Calculated properties

According to rev-vdW-DF2, trigonal Ga2TeSe (P3m1) has a compression modulus of 27 GPa.
According to PET-OMat-S (machine-learned potential), orthorhombic VWO4 (Cmmm) (remark: doubtful: it relaxed to a cell whose proportions differ from the given one's by over 8%) has a compression modulus of 211 GPa.
As measured, unstrained AlP (F-43m) has a bulk modulus of 95 GPa. According to MACE-MPA-0+D3(BJ) (machine-learned potential), cubic AlP (F-43m) (in the AlAs lattice) has a compression modulus of 63 GPa.
At the MACE-MPA-0 (machine-learned potential) level, cubic MnLi6Cl8 (Fm-3m) shows a compression modulus of 34 GPa.
According to MACE-MPA-0 (machine-learned potential), monoclinic Bi4PO4Cl (C2/m) has a compression modulus of 44 GPa.
Measurements on InSe (Fm-3m) find a bulk modulus of 51.2 GPa (rock-salt, high-pressure phase, extrapolated to zero pressure, powder XRD). At the PBE level, B1 InSe shows a compression modulus of 50 GPa.
At the PET-MAD-S 1.6 (machine-learned potential) level, TaVCN (P4/mmm) shows a compression modulus of 289 GPa.
As measured, NbN (hexagonal epsilon-NbN, P63/mmc) has a bulk modulus of 360 GPa (powder, synchrotron XRD in diamond-anvil cell). At the SevenNet-0 (machine-learned potential) level, WC-type NbN (P-6m2) shows a compression modulus of 316 GPa.
As measured, SiO2 (P41212) has a bulk modulus of 16.4 GPa (single crystal, Brillouin scattering). At the PBE level, alpha-cristobalite SiO2 (P41212) shows a compression modulus of 16 GPa.
In experiments on AlN (P63mc), the bulk modulus is 210.4 GPa (wurtzite, derived from measured elastic constants). At the PBEsol level, wurtzite AlN (P63mc) shows a compression modulus of 202 GPa.
In the lab, Te (P3221) shows a bulk modulus of 23 GPa (298 K, isothermal). According to PBEsol, trigonal Te (P3221) has a compression modulus of 36 GPa.
According to PBE, tetragonal CuSn (P4/mmm) (in the AlCu lattice) has a compression modulus of 299 GPa.
At the Stillinger-Weber (force field) level, trigonal ZnCdSe2 (P3m1) shows a compression modulus of 60 GPa.
According to PET-OMat-S+D3(BJ) (machine-learned potential), rhombohedral Mg2PBr (R3m) has a compression modulus of 32 GPa.
At the SevenNet-0 (machine-learned potential) level, tetragonal Sn4RuMn (I422) shows a compression modulus of 72 GPa.
At the PBEsol level, TiCuAl2 (P4/mmm) (on the lattice of CoCuAl2) shows a compression modulus of 233 GPa.